When Ag (Fm-3m) is measured, the band gap is 0 eV (a metal, no gap). With PBEsol+SOC, we obtain for Ag [Im3̄m] a calculated energy band gap of 0.0 eV.
Calculations on Li₂TaSbO₆ [R3] with PBE yield an electron band mass of 0.69 m0.
Calculations on CuMnV₂S₇ [C2] with PBE (remark: doubtful: it includes the strain energy of another functional's geometry) yield a heat of formation of -0.5 eV atom⁻¹.
With MACE-MPA-0 (machine-learned potential), we obtain for ordered Cd₀.₅Zn₀.₅O [P3m1] (remark: without LO-TO splitting) an ω_max(Γ) of 512 cm-1.
In experiments on Al (Fm-3m), the shear modulus is 26 GPa (typical value) and the Young's modulus is 69 GPa (293 K). Calculations on hcp Al [P63/mmc] with PBE yield an average DOS within approximately ±0.2 eV of the Fermi level of 0.423 states/eV per atom, a ⟨v_F⟩ of 14.62 10⁵ m/s, a Hill-averaged shear modulus G_H of 20.49 GPa, a VRH Young's modulus of 56.50 GPa, a C11 of 128.8 GPa and a C12 of 62.15 GPa.
Calculations on LiCaHGeO₄ [P2₁] with MACE-MPA-0+D3(BJ) (machine-learned potential) yield a heat of formation of -2.3 eV atom⁻¹.
With SevenNet-0+D3(BJ) (machine-learned potential), we obtain for CdSnO₂ [P4mm] (P = 2 GPa) an average volume per atom of 15 Å³ per atom.
Calculations on Gd₃NbSb₅ [P6₃/mcm] with PBE+U yield a heat of formation of -0.8 eV atom⁻¹.
Calculations on ZrOSe [P213] with optB88-vdW yield an average volume per atom of 17 Å³ per atom.
With PBE+D3(BJ), we obtain for AlB5P6 [Amm2] (remark: doubtful) a directional harmonic mean hole mass ⟨1/m_h*⟩⁻¹ of 0.540 m0.
Calculations on CsAgO [I4/mmm] (P = 2 GPa) with PBE+rVV10L yield a calculated direct band gap of 1.346 eV.
Calculations on ScBiFe2O6 [R3] with r²SCAN+rVV10 yield a DOS at E_F of 0.679 states/eV per atom, a spin polarization near E_F of -24.23 % and a maximum atom-resolved spin moment of 3.825 Bohr magnetons.
With PBE, we obtain for Lu2Pt8GaSb [R3m] (remark: doubtful: it includes the strain energy of another functional's geometry) a heat of formation of -0.6 eV atom⁻¹.
With PBE, we obtain for CoN [F-43m] (-1.2% uniaxial strain along [111]) a wavenumber of the lowest-lying optical phonon at the Brillouin zone centre (negative if imaginary) of 608.7 cm-1.
With PBEsol, we obtain for RuMo₂Si₆ [P3̄m1] (using the RuCo₂Si₆ cell parameters) an average DOS within approximately ±0.2 eV of the Fermi level of 0.646 states/eV per atom.
With PBE+D3(BJ), we obtain for In₃GaTeSe₃ [P3m1] (+2.4% isotropic strain within the (0001) plane) an average volume per atom of 30 Å³ per atom.
Calculations on RhCu [Pmma] (uniaxially strained by +2.4% along [010]) with PBE yield an average DOS within approximately ±0.2 eV of the Fermi level of 1.262 states/eV per atom, a ⟨v_F⟩ of 2.596 10⁵ m/s, a spin polarization near E_F of -17.05 % and a maximum atom-resolved spin moment of 0.694 Bohr magnetons.
With PBEsol, we obtain for In₃AlSbAs₃ [P3m1] a wavenumber of the lowest-lying optical phonon at the Brillouin zone centre (negative if imaginary) of 29.09 cm-1.
Calculations on Mg₄Hg₃O₇ [R3̄m] with PBE yield an average volume per atom of 12 Å³ per atom.
With PBE, we obtain for BaCaCd₄Sb₄ [P2/m] a shortest Ca–neighbor distance in the first coordination shell of 3.299 Å and a maximum distance from Ca to its first-shell neighbors of 3.415 Å.
Calculations on Ba₂ZrTiO₆ [I4mm] (using the Pb₂ZrTiO₆ cell parameters) with PBE yield a wavenumber of the lowest-lying optical phonon at the Brillouin zone centre (negative if imaginary) of 81.80 cm-1, an orientationally averaged electronic relative permittivity ε_r,∞ of 5.283, a n_∞ (orientational average) of 2.299 and a birefringence n_∥ − n_⊥ relative to the optic axis of -0.105.
With PBE+U, we obtain for Mg₂YNbO₆ [Cc] (remark: doubtful) a directional harmonic mean hole mass ⟨1/m_h*⟩⁻¹ of 4.084 m0.
With HSE06@PBE, we obtain for Zr₃Si₃N₈ [P6̄] (using the Ge₃Si₃N₈ cell parameters) (remark: doubtful: a control may not isolate what it is meant to, or may not be quite as described) a calculated energy band gap of 2.1 eV.
With GFN1-xTB (tight binding), we obtain for Nb2S3Se [P3m1] (at 1.5 GPa) an average volume per atom of 16 Å³ per atom.
With PBEsol, we obtain for Hf₂TiMoC₄ [C2/m] an average volume per atom of 11 Å³ per atom.
Calculations on Sn2PbSi5 [Pm] (+3.6% biaxial strain in the (001) plane, other dimensions held) with PBE yield an avg. NN distance r_NN of 2.509 Å, a shortest Pb–neighbor distance in the first coordination shell of 2.718 Å and a maximum distance from Pb to its first-shell neighbors of 2.948 Å.
Calculations on Hg₂Cd₂S₃Se [P3m1] with SevenNet-l3i5 (machine-learned potential) yield a C44 of 12.37 GPa, a polycrystalline Poisson's ratio ν (Hill average) of 0.367, a speed of sound (longitudinal, polycrystalline) of 3.369 km s⁻¹, a polycrystalline transverse sound velocity of 1.545 km s⁻¹ and a Debye temperature from elastic constants of 171.5 K.
Calculations on ScGaO₃ [Cm] (using the ScAlO₃ cell parameters) with PBEsol (remark: without LO-TO splitting) yield an ω_max(Γ) of 757 cm-1.
Calculations on Y₂O₃ [P2₁/m] with PBE yield a minimum distance from Y to any other atom of 2.203 Å.
With TPSS, we obtain for CeZr [R3̄m] a heat of formation of 0.1 eV atom⁻¹.
With PBEsol, we obtain for ordered Mg₀.₂₅Zn₀.₇₅O [Cm] a lattice parameter along the a axis of 11.79 Å, a b-axis length of 3.253 Å, a unit-cell edge length c of 5.605 Å, a ρ_calc of 4.992 g/cm^3, an avg. NN distance r_NN of 1.968 Å and a cell angle beta (conventional cell) of 118.4 °.
Calculations on LiNi [Pm3̄m] (using the LiAu cell parameters) with WC (remark: doubtful) yield an average DOS within approximately ±0.2 eV of the Fermi level of 1.177 states/eV per atom, a ⟨v_F⟩ of 2.665 10⁵ m/s and a spin polarization near E_F of -55.94 %.